{"compound": "SnSiGe2", "space_group": "P-4m2", "method": "MACE-MPA-0 (machine-learned potential)", "formation energy [eV/atom]": 0.08}
{"compound": "epsilon-Cu3Sn", "space_group": "Pmmn", "system": "-1.2% biaxial strain in the (001) plane", "method": "PBEsol", "lattice constant a [Å]": 4.213, "lattice constant b [Å]": 5.378, "lattice constant c [Å]": 4.856, "density [g/cm³]": 9.338, "mean distance to the nearest neighbour [Å]": 2.592, "shortest distance from Sn to its first shell of neighbours [Å]": 2.684, "experiment": "Cu3Sn (Pmmn): a = 4.32, b = 5.49, c = 4.74 Å (diffraction, on the paper's own axes); unstrained Cu3Sn (orthorhombic Cu3Ti type, Pmmn): density 8.9 g/cm³"}
{"compound": "Hf4SnPtS12", "system": "freestanding sheet", "method": "PBEsol", "mean distance to the nearest neighbour [Å]": 2.461, "height between the outermost atoms [Å]": 3.152, "lattice constant a [Å]": 7.179, "lattice constant b [Å]": 9.412, "mean distance from the Pt site to its 6 nearest neighbours [Å]": 2.401}
{"compound": "Zn3Ge3P4I4", "space_group": "Imm2", "method": "PBE", "volume [Å³/atom]": 26.7}
{"compound": "SiGe", "space_group": "P63/mmc", "method": "r2SCAN", "remark": "doubtful", "density of states within about 0.2 eV of the Fermi level [states/eV per atom]": 0.320}
{"compound": "Ge3Si3N8", "space_group": "Imm2", "method": "r2SCAN", "hole mass (harmonic mean over directions) [m_e]": 0.757}
{"compound": "NaNdZr2O6", "space_group": "Fm-3m", "system": "under 20 GPa pressure", "method": "PET-OMat-S (machine-learned potential)", "volume [Å³/atom]": 12.8}
{"compound": "15R-SiC", "system": "-1% biaxial strain parallel to (0001)", "method": "PBEsol", "lowest optical phonon at the zone centre (negative if imaginary) [cm⁻¹]": 161.1, "mean electronic relative permittivity": 7.148, "long-wavelength refractive index (mean over directions)": 2.674, "birefringence (extraordinary less ordinary index)": 0.068, "experiment": "SiC (15-layer polytype, R3m): size of the birefringence 0.0474 (doped, at 584 nm, interference fringes in a prism); unstrained SiC (15R, R3m): electronic permittivity 6.52 (in the basal plane, 300 K), refractive index 2.65 (in the basal plane)"}
{"compound": "Ta2MoCo9", "space_group": "R-3m", "system": "-1.6% [0001] uniaxial strain", "method": "PET-OMat-S (machine-learned potential)", "volume [Å³/atom]": 11.7}
{"compound": "NaRb3H4", "space_group": "Fmm2", "method": "r2SCAN", "energy relative to the Pmmm order [meV/atom]": -11.32}
{"compound": "Y2HfTiO7", "space_group": "Cm", "system": "+0.5% biaxial strain in the (100) plane", "method": "PBEsol", "longest distance from Hf to its first shell of neighbours [Å]": 1.995, "strain normal to the (100) plane [%]": -0.497}
{"compound": "InP", "space_group": "P-6m2", "method": "PBE", "bulk modulus [GPa]": 63, "experiment": "InP (zincblende, F-43m): bulk modulus 72.3 GPa (300 K, derived from measured elastic stiffnesses)"}